Computed values

Gd3GaO6 (Cm) by DFT (PBEsol) → ρ 7.139 g/cm^3, average nearest-neighbor distance ⟨dNN⟩ 2.067 Å, lattice parameter a 11.95 Å, lattice parameter b 3.448 Å, c-axis length 7.400 Å, conventional-cell β 103.4 degrees
BaPdO3 (P63/mmc) by DFT (r2SCAN) → ρ 6.536 g/cm^3, average nearest-neighbor distance ⟨dNN⟩ 2.184 Å, lattice parameter a 5.702 Å, c-axis length 5.264 Å, minimum nearest-neighbour distance for Pd 2.017 Å
tetragonal LaVO4 (I41/amd) by DFT (r2SCAN) → ρ 4.623 g/cm^3, average nearest-neighbor distance ⟨dNN⟩ 1.841 Å, lattice parameter a 7.462 Å, c-axis length 6.550 Å, mean bond length at the La site for 8-fold coordination 2.511 Å; vs experiment: a = 7.458, c = 6.542 Å (X-ray diffraction)
CoNi3Si8 (Pm-3m), ε_[110] = -2.25%, uniaxial by DFT (r2SCAN) → ρ 5.028 g/cm^3, average nearest-neighbor distance ⟨dNN⟩ 2.296 Å, shortest Si–neighbor distance in the first coordination shell 2.286 Å, longest Si–neighbour distance in the first coordination sphere 2.324 Å, average Poisson strain 0.670 %
NaSr2AgCl6 (R3) by DFT (r2SCAN) → ρ 3.042 g/cm^3, average nearest-neighbor distance ⟨dNN⟩ 2.757 Å, lattice parameter a 7.147 Å, c-axis length 19.20 Å, mean bond length between the Ag site and its 6 nearest neighbours 2.802 Å
CaAgAl6 (P4/mmm) by DFT (r2SCAN) → ρ 3.235 g/cm^3, average nearest-neighbor distance ⟨dNN⟩ 2.691 Å, lattice parameter a 4.258 Å, c-axis length 8.773 Å, mean bond length between the Ca site and its 16 nearest neighbours 3.415 Å
Mg2AgPtSb2 (P-4m2) by DFT (r2SCAN) → ρ 7.558 g/cm^3, average nearest-neighbor distance ⟨dNN⟩ 2.734 Å, mean bond length at the Pt site for 8-fold coordination 2.725 Å, mean bond length at the Ag site for 8-fold coordination 2.815 Å
BaAg2Pb2 (I4/mmm) by DFT (PBEsol) → ρ 9.100 g/cm^3, average nearest-neighbor distance ⟨dNN⟩ 3.017 Å, lattice parameter a 4.879 Å, c-axis length 11.77 Å, mean bond length between the Pb site and its 5 nearest neighbours 2.867 Å
HfGeO4 (I41/amd) by DFT (r2SCAN) → ρ 7.570 g/cm^3, average nearest-neighbor distance ⟨dNN⟩ 1.804 Å, lattice parameter a 6.647 Å, c-axis length 6.258 Å, mean bond length at the Ge site for 4-fold coordination 1.745 Å
Zr3Ti3Zn2Si (P-62m) by DFT (r2SCAN) → ρ 5.860 g/cm^3, average nearest-neighbor distance ⟨dNN⟩ 2.712 Å, lattice parameter a 7.334 Å, c-axis length 3.504 Å, mean bond length between the Zn site and its 9 nearest neighbours 2.825 Å
YSi2NbO8 (I-4) by DFT (r2SCAN) → ρ 5.077 g/cm^3, average nearest-neighbor distance ⟨dNN⟩ 1.733 Å, lattice parameter a 4.734 Å, c-axis length 10.68 Å, mean bond length between the Y site and its 8 nearest neighbours 2.311 Å
LaAuZn (P-6m2) by DFT (r2SCAN) → ρ 9.502 g/cm^3, average nearest-neighbor distance ⟨dNN⟩ 2.867 Å, lattice parameter a 4.614 Å, c-axis length 3.804 Å, mean bond length between the Au site and its 3 nearest neighbours 2.664 Å
AuCu5Al2 (I4/mmm) by DFT (r2SCAN) → ρ 9.114 g/cm^3, average nearest-neighbor distance ⟨dNN⟩ 2.632 Å, lattice parameter a 5.288 Å, c-axis length 7.412 Å, mean bond length between the Al site and its 12 nearest neighbours 2.636 Å
Pd5Sn (R32) by DFT (r2SCAN) → ρ 11.52 g/cm^3, average nearest-neighbor distance ⟨dNN⟩ 2.790 Å, lattice parameter a 4.839 Å, c-axis length 13.88 Å, mean bond length between the Pd site and its 12 nearest neighbours 2.807 Å
MoSeTe (P63mc) by r²SCAN+rVV10 → ρ 7.385 g/cm^3, average nearest-neighbor distance ⟨dNN⟩ 2.606 Å, lattice parameter a 3.399 Å, c-axis length 13.60 Å, mean bond length between the Mo site and its 6 nearest neighbours 2.642 Å
Rb3TlSi2Se6 (P1) by DFT (r2SCAN) → ρ 4.135 g/cm^3, average nearest-neighbor distance ⟨dNN⟩ 2.613 Å, lattice parameter a 7.104 Å, lattice parameter b 7.701 Å, c-axis length 8.963 Å, mean bond length at the Tl site for 8-fold coordination 3.531 Å
CoSi2 (Cmce) by DFT (r2SCAN) → ρ 5.213 g/cm^3, average nearest-neighbor distance ⟨dNN⟩ 2.322 Å, lattice parameter a 10.33 Å, lattice parameter b 5.325 Å, c-axis length 5.331 Å, mean bond length between the Co site and its 9 nearest neighbours 2.348 Å; vs experiment: CoSi2 (cubic, Fm-3m): density = 4.9 g/cm³ (298 K)
Pb3Si4 (R-3m) by DFT (r2SCAN) → ρ 6.147 g/cm^3, average nearest-neighbor distance ⟨dNN⟩ 2.551 Å, lattice parameter a 4.303 Å, c-axis length 74.17 Å, mean bond length between the Pb site and its 4 nearest neighbours 2.692 Å
GaScIn2N4 (Cm) by DFT (r2SCAN) → ρ 7.160 g/cm^3, average nearest-neighbor distance ⟨dNN⟩ 2.207 Å, lattice parameter a 10.57 Å, lattice parameter b 3.211 Å, c-axis length 5.552 Å, conventional-cell β 99.83 degrees
Cd2Si2PSb2As (C2) by hybrid DFT (HSE06) → ρ 4.990 g/cm^3, average nearest-neighbor distance ⟨dNN⟩ 2.451 Å, lattice parameter a 12.80 Å, lattice parameter b 6.159 Å, c-axis length 5.988 Å, conventional-cell β 117.3 degrees
BeGePAs (I212121) by DFT (r2SCAN) → ρ 4.188 g/cm^3, average nearest-neighbor distance ⟨dNN⟩ 2.241 Å, lattice parameter a 5.283 Å, lattice parameter b 5.297 Å, c-axis length 10.63 Å, mean bond length between the Ge site and its 4 nearest neighbours 2.380 Å
MgPbHg2S4 (Cm) by DFT (PBEsol) → ρ 5.986 g/cm^3, average nearest-neighbor distance ⟨dNN⟩ 2.521 Å, lattice parameter a 14.10 Å, lattice parameter b 4.159 Å, c-axis length 7.412 Å, conventional-cell β 103.7 degrees
PbGeP2 (I-42d) by DFT (r2SCAN) → ρ 5.924 g/cm^3, average nearest-neighbor distance ⟨dNN⟩ 2.482 Å, lattice parameter a 6.774 Å, c-axis length 8.352 Å, mean bond length between the Pb site and its 4 nearest neighbours 2.955 Å
chalcopyrite ZnSiAs2 by DFT (r2SCAN) → ρ 4.706 g/cm^3, average nearest-neighbor distance ⟨dNN⟩ 2.387 Å, lattice parameter a 5.606 Å, c-axis length 10.93 Å, mean bond length at the As site for 4-fold coordination 2.408 Å; vs experiment: density = 4.7 g/cm³ (chalcopyrite), a = 5.606 Å
TlIn3P2Bi2 (C2) by DFT (r2SCAN) → ρ 6.675 g/cm^3, average nearest-neighbor distance ⟨dNN⟩ 2.672 Å, lattice parameter a 14.08 Å, lattice parameter b 6.371 Å, c-axis length 6.389 Å, conventional-cell β 116.8 degrees
SrPd2Ga (R-3m) by DFT (r2SCAN) → ρ 6.992 g/cm^3, average nearest-neighbor distance ⟨dNN⟩ 2.723 Å, lattice parameter a 4.380 Å, c-axis length 15.88 Å, mean bond length between the Ga site and its 6 nearest neighbours 2.579 Å
Si2Se3S (C2) by DFT (r2SCAN) → ρ 3.541 g/cm^3, average nearest-neighbor distance ⟨dNN⟩ 2.216 Å, lattice parameter a 10.61 Å, lattice parameter b 5.861 Å, c-axis length 5.763 Å, conventional-cell β 121.7 degrees
AgPdCuSn (I-4m2) by DFT (r2SCAN) → ρ 10.17 g/cm^3, average nearest-neighbor distance ⟨dNN⟩ 2.833 Å, lattice parameter a 4.034 Å, c-axis length 7.959 Å, mean bond length between the Ag site and its 12 nearest neighbours 2.840 Å
Zn2In (Cmcm) by DFT (PBEsol) → ρ 7.587 g/cm^3, average nearest-neighbor distance ⟨dNN⟩ 2.788 Å, lattice parameter a 4.073 Å, c-axis length 4.148 Å, average distance from the Zn site to the atoms in its nearest-neighbour shell 3.021 Å
WZr3C4 (Amm2) by DFT (r2SCAN) → ρ 6.799 g/cm^3, average nearest-neighbor distance ⟨dNN⟩ 2.069 Å, lattice parameter a 3.516 Å, lattice parameter b 7.027 Å, c-axis length 9.994 Å, mean bond length between the Zr site and its 4 nearest neighbours 2.207 Å
SnPbSeTe (C2) by DFT (r2SCAN) → ρ 6.936 g/cm^3, average nearest-neighbor distance ⟨dNN⟩ 2.961 Å, lattice parameter a 8.883 Å, lattice parameter b 9.128 Å, c-axis length 7.690 Å, conventional-cell β 125.1 degrees
CuAu-ordered CuInSe2 by DFT (r2SCAN) → ρ 5.678 g/cm^3, average nearest-neighbor distance ⟨dNN⟩ 2.473 Å, lattice parameter a 4.126 Å, c-axis length 5.778 Å, minimum nearest-neighbour distance for Cu 2.425 Å; vs experiment: CuInSe2 (chalcopyrite, I-42d): density = 5.77 g/cm³